{"compound": "HP1-SiS₂", "space_group": "P2₁/c", "method": "GW (G0W0 from r2SCAN)", "calculated band gap [eV]": 5.04}
{"compound": "Au₄CoGa", "space_group": "Cmmm", "method": "HSE12", "calculated band gap [eV]": 0.00}
{"compound": "HgIn₄P₄Te", "space_group": "R3m", "method": "GGA-PBEsol", "calculated band gap [eV]": 0.00}
{"compound": "C4MnNS5", "space_group": "C2/c", "method": "HSE06+D3(BJ)", "calculated band gap [eV]": 1.90}
{"compound": "Hf₃VCo₂Ge₃", "space_group": "Amm2", "method": "HSE12s+SOC", "calculated band gap [eV]": 0.00}
{"compound": "Ba₂WO₅", "space_group": "Pnma", "system": "under +0.75% shear between [001] and [100]", "observed": "unstrained Ba2WO5 (Pnma): band gap = 3.9 eV (powder, UV-vis diffuse reflectance)", "method": "CAM-B3LYP", "calculated band gap [eV]": 7.51}
{"compound": "C₂₆H₂₆S₂", "space_group": "P1̄", "system": "3 GPa", "method": "mTASK", "calculated band gap [eV]": 2.83}
{"compound": "TlGaSSe", "space_group": "P6₃mc", "system": "+3.6% strain along the [112̄0] axis, no transverse cell relaxation", "method": "HSE06+D3", "calculated band gap [eV]": 0.77}
{"compound": "Rb2SbSeCl5", "space_group": "I4mm", "system": "+2.25% shear strain between [110] and [001]", "method": "HSE", "calculated band gap [eV]": 1.18}
{"compound": "TaV₂Ge₂", "space_group": "P4/mbm", "system": "under uniaxial strain of +1% in the [100] direction", "method": "PBEsol+DMFT", "calculated band gap [eV]": 0.00}
{"compound": "LaNi", "space_group": "P6₃/mmc", "observed": "LaNi (Cmcm): band gap = 0 eV (a metal, no gap)", "method": "BEEF-vdW", "calculated band gap [eV]": 0.00}
{"compound": "YNi₂B₂", "space_group": "Fddd", "method": "BEEF-vdW", "calculated band gap [eV]": 0.00}
{"compound": "NpCuPO", "space_group": "P4/nmm", "system": "under uniaxial strain of +2.4% in the [001] direction", "method": "HSE", "calculated band gap [eV]": 0.00}
{"compound": "KRhGeS₄", "space_group": "Imma", "system": "in the AgRhGeS₄ lattice", "method": "WC", "calculated band gap [eV]": 1.18}
{"compound": "Mg₃TiRh₄", "space_group": "P4/mmm", "system": "under uniaxial strain of +2.4% in the [001] direction", "method": "GGA-PBEsol", "calculated band gap [eV]": 0.00}
{"compound": "MgZrPd₂", "space_group": "Cmmm", "method": "HSE", "calculated band gap [eV]": 0.00}
{"compound": "Ba₂ScAuS₆", "space_group": "Fm3̄m", "method": "MS-PBEl", "calculated band gap [eV]": 0.00}
{"compound": "Cs2SiF6", "space_group": "Fm-3m", "system": "on the lattice of Cs2GeF6", "method": "HSE", "calculated band gap [eV]": 9.17}
{"compound": "TaAg", "space_group": "P4/mmm", "method": "LAK", "calculated band gap [eV]": 0.00}
{"compound": "Na₂O₈IBr", "space_group": "I4̄m2", "method": "GGA-PBEsol", "calculated band gap [eV]": 1.95}
{"compound": "Pb₃Sc₂Cr₂As₂O₅", "space_group": "I4/mmm", "method": "r²SCAN", "calculated band gap [eV]": 0.00}
{"compound": "Rb3NbO4", "space_group": "I-42m", "system": "+3% biaxial strain in the (100) plane", "method": "HSE", "calculated band gap [eV]": 4.60}
{"compound": "GeSi₅", "space_group": "R32", "method": "WC", "calculated band gap [eV]": 0.29}
{"compound": "KBe2F5", "space_group": "C2", "system": "+0.5% uniaxial strain along [001]", "method": "r²SCAN", "calculated band gap [eV]": 8.37}
{"compound": "Ba₄GeTeIBr", "space_group": "Imma", "system": "Imma configuration, 100% heteroatomic pairs", "method": "r²SCAN", "remark": "doubtful: the gap is so narrow that the bands may be crossed or inverted", "calculated band gap [eV]": 0.13}
{"compound": "Hf₂PtS₆", "space_group": "P3̄m1", "method": "HSE06+D3(BJ)", "calculated band gap [eV]": 1.12}
{"compound": "Ag₂TeCl₆", "space_group": "R3̄", "method": "LC-ωPBE", "calculated band gap [eV]": 8.07}
{"compound": "AlBiO₃", "space_group": "C2/m", "system": "biaxially strained by +2% in the (001) plane", "method": "LDA", "calculated band gap [eV]": 2.48}
{"compound": "permingeatite (Cu₃SbSe₄)", "observed": "band gap = 0.3 eV", "method": "HSE", "calculated band gap [eV]": 0.00}
{"compound": "LiICl₂", "space_group": "P6₃/mmc", "method": "SOGGA11", "calculated band gap [eV]": 1.90}
{"compound": "Ca₆SO₂Br₆", "space_group": "P3̄1m", "system": "in the Ca₆SO₂Cl₆ lattice", "method": "HSE06+D3(BJ)", "calculated band gap [eV]": 4.14}
{"compound": "Ag2CdHg3Ga2S8", "space_group": "P1", "system": "at 8 GPa", "method": "r²SCAN", "calculated band gap [eV]": 1.27}